Computed values

| Crystal | Symmetry | System | Theory | Remark | Result | observed |
|---|---|---|---|---|---|---|
| Ti4FeS8 | C2/m | pressurized to 10 GPa | DFT-PBEsol | - | cell volume per atom 14.6 Å^3/atom | Ti4FeS8 (C2/m) at ambient pressure: volume 17.82 Å³/atom (diffraction) |
| CaLa2S4 | I-42d | +1% isotropic strain within the (001) plane | SevenNet-0 (machine-learned potential) | - | energy relative to the unstrained structure 1.661 meV atom⁻¹; mean biaxial stress (tension positive) 1.099 GPa | - |
| ordered InGa0.5Al0.5Se3 | Cm | - | rSCAN | - | computed electronic band gap 1.38 eV | - |
| CrB | Cmcm | - | vdW-DF-C09 | - | density of states within about 0.2 eV of the Fermi energy 0.663 states/eV per atom; average electron speed at the Fermi level 3.404 10⁵ m/s | - |
| Mg3S2Se | Immm | - | DFT-PBEsol | - | formation energy per atom -1.40 eV atom⁻¹ | - |
| hexagonal diamond Si | - | - | CHGNet 0.3.0 (machine-learned potential) | - | G_VRH 46.85 GPa; E_Hill 118.6 GPa; single-crystal elastic constant C11 144.4 GPa; single-crystal elastic constant C12 58.73 GPa; single-crystal elastic constant C13 47.59 GPa; single-crystal elastic constant C33 162.8 GPa | Si (Fd-3m): shear modulus 66.6 GPa (isotropic aggregate from single-crystal elastic constants), Young's modulus 169 GPa (single crystal, bulk crystal) |
| ordered Sn0.5Ge1.5SiN4 | Pm | -0.8% isotropic strain within the (001) plane | DFT-PBEsol | - | longest center-to-vertex distance in the Si coordination polyhedron 1.804 Å; relative change in the (001) interplanar spacing 0.511 % | - |
| Sn2GeSiO8 | Pmmm | -1.6% uniaxial strain along [100] | DFT-PBE | - | electron effective mass 0.21 m₀ | - |
| Ti7NbC4 | R3m | - | GFN1-xTB (tight binding) | - | cell volume per atom 12.0 Å^3/atom | - |
| LiMnSeTe | Cm | +3% [100] uniaxial strain | DFT (LDA) | - | magnetic moment per atom 0.00 Bohr magnetons per atom | - |
| La2YTi3O9 | P-3m1 | - | SCAN | - | density of states within about 0.4 eV of the Fermi energy 0.411 states/eV per atom | - |
| Pb2ZrHfO6 | R3m | -0.8% uniaxial strain along [0001] | DFT-r2SCAN | doubtful | shortest Pb–X distance (X in the first shell) 2.436 Å; longest center-to-vertex distance in the Pb coordination polyhedron 2.443 Å | - |
| vacancy-ordered double perovskite Cs2SnCl6 | Fm-3m | +1.6% uniaxial strain along [001] | DFT-PBEsol | - | lowest zone-center optical phonon frequency (negative if imaginary) 43.95 cm^-1; average high-frequency dielectric constant 2.959; direction-averaged n(0) 1.720 | unstrained Cs2SnCl6 (Fm-3m): refractive index 1.672 (powder, at 589 nm, grain immersion in white light) |
| WMoO6 | Pm | -1.2% uniaxial strain along [010] | PBE0@PBE | - | computed minimum vertical band gap 4.783 eV | - |
| InPb4Te5 | I4/mmm | -3% uniaxial strain along [100] | DFT-r2SCAN | - | c-axis lattice parameter 32.53 Å; theoretical density 7.797 g cm⁻³; avg. NN distance rNN 3.212 Å; shortest Pb–X distance (X in the first shell) 3.220 Å; longest center-to-vertex distance in the Pb coordination polyhedron 3.284 Å; mean transverse normal strain 0.940 % | - |
| rhombohedral BaTiO3 | - | -1% isotropic strain within the (0001) plane | DFT-HSE06 | - | computed minimum vertical band gap 3.975 eV | unstrained BaTiO3 (tetragonal, P4mm): smallest direct gap 3.13 eV (single crystal, 298 K, from k^2 extrapolation, optical absorption edge) |